{"compound": "Ge1 Sn1 Te2 Zr2", "space_group": "P4/nmm", "method": "r2SCAN", "volume per atom [Å^3/atom]": 23.2}
{"compound": "Ge1 Sb2", "space_group": "P-3m1", "method": "r²SCAN+rVV10", "volume per atom [Å^3/atom]": 26.4}
{"compound": "Hg1 P2", "space_group": "Pna21", "method": "r2SCAN", "volume per atom [Å^3/atom]": 23.0}
{"compound": "Al20 P15 Si4", "space_group": "Pmma", "method": "r2SCAN", "volume per atom [Å^3/atom]": 20.7}
{"compound": "Nb1 O4 Sb1", "space_group": "C2/c", "lab value": "Nb1 O4 Sb1 (Pna21): volume 13.47 Å³/atom (diffraction)", "method": "r2SCAN", "volume per atom [Å^3/atom]": 13.2}
{"compound": "O4 Se1 Sn1", "space_group": "Pc", "method": "r²SCAN+rVV10", "volume per atom [Å^3/atom]": 12.6}
{"compound": "Cs1 Pd1 Te1", "space_group": "Pnma", "method": "PBEsol", "volume per atom [Å^3/atom]": 38.2}
{"compound": "P3 S1 Th2", "space_group": "Pmma", "method": "optB86b-vdW", "volume per atom [Å^3/atom]": 21.6}